Simulation summary

We ran GW (G0W0@r2SCAN) on a nanosheet of Na2ZrCl6 (sodium zirconium chloride) [R-3] (2L) and found that its computed band gap is 7.2 eV. We ran HISS on RbLiBr2 [P4/nmm] and found that its computed band gap is 5.5 eV. When K2MnI5 [I4mm] is calculated with HISS, the computed band gap is 0.6 eV. We ran HSE06 on the BaIn3Bi2 (110) surface [C2/m] (thickness t = 5.3 Å) and found that its computed band gap is 0.0 eV. We ran HSE06 on the (001) surface of Sc5Si2Te2 [Cmce] (10.8 Å film) and found that its computed band gap is 0.0 eV. When the CaAuP (11-20) surface [P63/mmc] (thickness t = 6.3 Å) is calculated with HSE06, the computed band gap is 0.7 eV. When the RhCu5 (100) surface [Cmmm] (thickness t = 7.3 Å) is calculated with vdW-DF-C09, the computed band gap is 0.0 eV. We ran r2SCAN+D4 on AgIn4 [I4/mmm] and found that its computed band gap is 0.0 eV. We ran r2SCAN on tetragonal silver tantalate and found that its computed band gap is 2.0 eV. We ran rMGGAC on Y3ZnAl2 [P-3m1] and found that its computed band gap is 0.0 eV. We ran HSE06 on the Ba2NiN2 (001) surface [I4/mmm] (thickness t = 12.6 Å) and found that its computed band gap is 1.2 eV. When the VHfTaC3 (110) surface [I4mm] (thickness t = 8.8 Å) is calculated with SOGGA, the computed band gap is 0.0 eV. When LaNiBi [F-43m] is calculated with PBEsol+SOC, the computed band gap is 0.3 eV. We ran HSE06 on the IrGe4 (001) surface [Ccce] (thickness t = 11.4 Å) and found that its computed band gap is 0.0 eV. When the AgAuS2 (010) surface [C2/m] (thickness t = 3.6 Å) is calculated with LDA, the computed band gap is 0.0 eV. When the Ta5Fe (101) surface [P4/mmm] (thickness t = 12.1 Å) is calculated with r2SCAN, the computed band gap is 0.0 eV. We ran PBEsol on Mo3Ga4 [Immm] and found that its computed band gap is 0.0 eV. When Y6As5Bi [C2/m] is calculated with PBEsol, the computed band gap is 0.0 eV. When the MgCdSSe (010) surface [Pmc21] (thickness t = 14.4 Å) is calculated with HSE06, the computed band gap is 2.7 eV. When SrZn2Sn2 [P21/m] is calculated with PBEsol, the computed band gap is 0.0 eV. We ran PBEsol+DMFT on La2Mn5B4 [Fmmm] and found that its computed band gap is 0.0 eV. We ran PBEsol on the Si5C3 (11-20) surface [P3m1] (thickness t = 6.3 Å) and found that its computed band gap is 0.0 eV. When the Ti3Cu2Al4 (010) surface [C2/m] (thickness t = 8.5 Å) is calculated with AM05, the computed band gap is 0.0 eV. We ran HSE06 on the Hf2Co3Si4 (001) surface [P21/c] (thickness t = 7.2 Å) and found that its computed band gap is 0.0 eV. We ran optPBE-vdW on Rb2ZrCl4Br2 [C2/m] and found that its computed band gap is 3.3 eV. In experiments on Rb2ZrCl4Br2 (alloy, Fm-3m), the optical gap is 3.78 eV (optical band gap). We ran r2SCAN on the (110) surface of AgCuAu2Sn2 [Cmme] (8.0 Å film) and found that its computed band gap is 0.0 eV. When Cd6S5Se [Cm] is calculated with HSE06, the computed band gap is 1.7 eV. We ran r2SCAN on ZrMo2O8 [C2/c] and found that its computed band gap is 3.3 eV. When the Cu2AlTeSe2 (100) surface [Cmc21] (thickness t = 5.9 Å) is calculated with HSE06, the computed band gap is 0.0 eV. When the FrCdP (100) surface [P4/nmm] (thickness t = 20.2 Å) is calculated with HSE06, the computed band gap is 0.7 eV. When the (001) surface of WMo4Ge10 [Fmmm] (11.7 Å film) is calculated with HSEsol, the computed band gap is 0.0 eV. We ran rMS-RPBEl on the YZr2Ga (010) surface [Cmcm] (thickness t = 10.3 Å) and found that its computed band gap is 0.0 eV.